Ti$_{2}$HfZn (I4/mmm, No. 139) | r²SCAN+SOC | volume 17.3 Å³/atom
BSF (Amm2, No. 38) | HSE06+D3 | volume 18.4 Å³/atom
KAsF$_{4}$ (C2, No. 5), -0.75% biaxial strain in the (001) plane | r²SCAN+D3(BJ)-ATM | volume 16.6 Å³/atom
ZnO (P3m1, No. 156), +2.4% biaxial strain in the (0001) plane | Tersoff (force field) | volume 12.1 Å³/atom; vs experiment: unstrained ZnO (P63mc): volume = 11.80 Å³/atom (diffraction)
wurtzite-derived Mg$_{2}$PN$_{3}$, +1% biaxial strain in the (100) plane | TM | volume 10.9 Å³/atom; vs experiment: unstrained Mg2PN3 (Cmc21): volume = 10.87 Å³/atom (diffraction)
CdSnSe$_{2}$ (P4/mmm, No. 123) | DFT (PBEsol) | volume 24.2 Å³/atom
AgCuAl (Fmmm, No. 69) | SevenNet-0 (machine-learned potential) | volume 15.6 Å³/atom
MoB (I4$_{1}$/amd, No. 141), +0.8% biaxial strain in the (100) plane | MACE-MPA-0 (machine-learned potential) | volume 10.5 Å³/atom; vs experiment: unstrained MoB (I41/amd): volume = 10.23 Å³/atom (diffraction)
rock-salt AlAs (Fm-3m) | r2SCAN meta-GGA | volume 18.2 Å³/atom; vs experiment: AlAs (F-43m): volume = 22.67 Å³/atom (diffraction)
SrCaPd$_{2}$Zn (Imm2, No. 44) | MS-PBEl | volume 23.1 Å³/atom
Sr2Cd4AlInSi2 (C2), at 1 GPa | PET-OMAD-S (machine-learned potential) | volume 22.7 Å³/atom
Au$_{3}$ZnGa$_{2}$ (P4/mmm, No. 123) | DFT (PBEsol) | volume 16.4 Å³/atom